Computed values

Mg2Pt (#140) by DFT-r2SCAN → ΔEf -0.7 eV per atom; vs measured: formation enthalpy = -195.6 kJ/mol (powder, 298 K, solution calorimetry in tin)
IrSeSn (#14) by optB86b-vdW → ΔEf -0.4 eV per atom
CeHf7O16 (#2) by DFT-r2SCAN → ΔEf -3.8 eV per atom
Cs24GaO48Pr8Sb15 (#156) by DFT-r2SCAN → ΔEf -2.1 eV per atom
C2InTi3 (#194) by DFT-r2SCAN → ΔEf -0.9 eV per atom
Th3P4-type La3Te4 by DFT-r2SCAN → ΔEf -1.9 eV per atom
B3Ni7 (#186) by revTPSS → ΔEf -0.3 eV per atom
CsCl-type TlY (#221), nonmagnetic calculation by DFT-r2SCAN → ΔEf -0.5 eV per atom
Co4Nb2P3 (#189) by DFT-r2SCAN → ΔEf -0.7 eV per atom
Cu2RbSe4Ta (#40) by DFT-r2SCAN → ΔEf -0.9 eV per atom
Tl2Cu2ZrTe4 (C2/m) by r²SCAN+rVV10 → ΔEf -0.5 eV per atom
Bi12In3CrO28 (P1) by DFT-r2SCAN → ΔEf -1.3 eV per atom